First-principles data

## SrVO₂H in P4/mmm
rSCAN results
largest local magnetic moment (spin contribution): 1.668 Bohr magnetons
expt.: ordered moment = 1.56 μB (for V)

## InNiF₆ in R3̄, ↑↓↑↓ spin stacking of (101̄0) planes
DFT-HSE06 results
largest local magnetic moment (spin contribution): 0.865 Bohr magnetons

## C4H8CuN2O4 in P21/c
PBEsol+D3(BJ) results
largest local magnetic moment (spin contribution): 0.549 Bohr magnetons

## SrCu₃O₄ in Cmmm
PBEsol+U results
remark: doubtful
largest local magnetic moment (spin contribution): 0.586 Bohr magnetons

## ErAgTe₂ in P4̄2₁m, external pressure of 2 GPa
DFT-HSE06 results
largest local magnetic moment (spin contribution): 3.000 Bohr magnetons

## NpOSe in P4/nmm, +1.6% uniaxial strain along [100]
DFT-HSE06 results
remark: doubtful: the cells may be in different spin or electronic states, so their differences needn't come from the stated change
largest local magnetic moment (spin contribution): 3.099 Bohr magnetons

## Y₂CoPdSi₂ in Pmmn
DFT-PBE results
largest local magnetic moment (spin contribution): 0.000 Bohr magnetons

## NiSeO₄ in Cmcm
HISS results
remark: not the ground state
largest local magnetic moment (spin contribution): 1.795 Bohr magnetons

## SnV2S6 in C2/m, spins alternating (010) planes
rev-vdW-DF2 results
largest local magnetic moment (spin contribution): 0.000 Bohr magnetons
energy relative to the ferromagnetically initialized configuration: 4.99 meV per V atom

## CaMgCo₂Si₂ in P3̄m1, external pressure of 6 GPa
SCAN+rVV10 results
largest local magnetic moment (spin contribution): 0.614 Bohr magnetons

## Ti₂SiCrC₄ in P3m1
DFT-HSE06 results
largest local magnetic moment (spin contribution): 2.091 Bohr magnetons

## SrBiFeNbO₆ in R3
PBEsol+SOC results
largest local magnetic moment (spin contribution): 3.556 Bohr magnetons
maximum magnitude of the site-projected orbital moment: 0.041 Bohr magnetons